berndtite (SnS2) in P-3m1, isolated sheet, 4-layer slab / r2SCAN+D3(BJ) / E_vac − E_VBM 6.94 eV; vs measured: SnS2 (P-3m1): ionisation energy = 6.44 eV (single crystal, 300 K, slight surface contamination, possible band bending, XPS)
CaFI (11-20) in P6_3/mmc, t_film = 5.5 Å / PBE / E_vac − E_VBM 5.90 eV
tetragonal GeO2 (110), t_film = 12.5 Å / PBEsol / E_vac − E_VBM 7.91 eV
CdP4 (cadmium phosphide) in P2_1/c, (010) slab, t_film = 7.7 Å / PBEsol (remark: doubtful: the cells may differ in a second way, such as a distortion that only some of them made, so their differences needn't come from the stated change) / E_vac − E_VBM 4.78 eV
SnSiGe2 (110) in I-42d, slab thickness 8.2 Å, H-passivated / HSE06@PBE / E_vac − E_VBM 4.86 eV
PbSbS2Br (100) in C2/m, t_film = 20.5 Å / WC / E_vac − E_VBM 4.75 eV
GeSb2Se2Te2 in R3m, isolated sheet, 1-layer slab / rev-vdW-DF2 (remark: doubtful) / E_vac − E_VBM 5.35 eV
Bi2Se3 (bismuth selenide) in Pnma, (100) slab, t_film = 17.5 Å / PBE / E_vac − E_VBM 5.35 eV
epsilon-InSe in P-6m2, isolated sheet, 3-layer slab / r²SCAN / E_vac − E_VBM 5.75 eV
InGaO3 (indium gallium oxide) in R-3, (0001) slab, t_film = 18.6 Å / PBEsol+D3(BJ) / E_vac − E_VBM 6.16 eV
BaSrZnAs2 (barium strontium zinc arsenide) in P3m1, (11-20) slab, t_film = 8.7 Å / LDA / E_vac − E_VBM 3.55 eV
SrCaO2 (strontium calcium oxide) in P-6m2, (11-20) slab, t_film = 8.5 Å / PBE / E_vac − E_VBM 2.29 eV
h-BN-type MgO (11-20), t_film = 10.5 Å / LAK / E_vac − E_VBM 5.63 eV; vs measured: MgO (Fm-3m): ionisation energy = 6.7 eV (MIES)
AlBN2 in P3m1, (11-20) surface, 10.0 Å film / HSEsol / E_vac − E_VBM 5.91 eV
CrPS4 in C2/m, isolated sheet, 2-layer slab / rev-vdW-DF2 / E_vac − E_VBM 5.84 eV
Sb4SeTe5 in C2/m, (010) surface, 8.5 Å film / r²SCAN / E_vac − E_VBM 4.89 eV
Ca3MnO4 (calcium manganese oxide) in C2/m, (010) slab, t_film = 8.3 Å / PBE+U / E_vac − E_VBM 2.06 eV
1T-PtSe2, isolated sheet, 1-layer slab / PBE / E_vac − E_VBM 5.59 eV
InScO3 in C2/m, (100) surface, 17.5 Å film / PBE / E_vac − E_VBM 6.13 eV
Ga2Ge2O7 in C2/c, (001) surface, 9.3 Å film / PBE / E_vac − E_VBM 7.35 eV
orthorhombic BaCl2 (010) in Pnma, t_film = 7.0 Å / PBEsol / E_vac − E_VBM 7.06 eV
wurtzite CdSe (11-20), t_film = 10.8 Å / r2SCAN+D3(BJ) / E_vac − E_VBM 6.05 eV; vs measured: CdSe (P63mc): ionisation energy = 6.62 eV (photoemission)
HfGeO4 (100) in I-4m2, t_film = 7.7 Å / WC / E_vac − E_VBM 6.68 eV
GeSiO4 (100) in P2_1, t_film = 4.3 Å / LAK / E_vac − E_VBM 8.74 eV
GaAlO3 (gallium aluminum oxide), (0001) surface slab, approximately 9 Å thick / BLYP / E_vac − E_VBM 6.41 eV
24H-CdI2 in P3m1, sheet, 2 layers / SCAN / E_vac − E_VBM 6.60 eV
InSbTe3 in R3m, sheet, 1 layer / PBE+D3(BJ) (remark: doubtful) / E_vac − E_VBM 4.80 eV
Li-Ba-Bi compound LiBaBi in P-62m, (10-10) slab, t_film = 14.5 Å / PBE / E_vac − E_VBM 2.64 eV
LuNbO4 (lutetium niobium oxide) in P2/c, (001) slab, t_film = 10.5 Å / AM05 / E_vac − E_VBM 7.15 eV
CsGeBr2Cl (010) in Cm, t_film = 12.0 Å / rSCAN / E_vac − E_VBM 6.06 eV
ScYN2 (scandium yttrium nitride), (11-20) surface slab, ~8 Å thick, outermost Sc replaced by Al / PBEsol / E_vac − E_VBM 3.48 eV
K4BePAs (11-20) in R3m, t_film = 8.5 Å / RPBE+D3 / E_vac − E_VBM 2.64 eV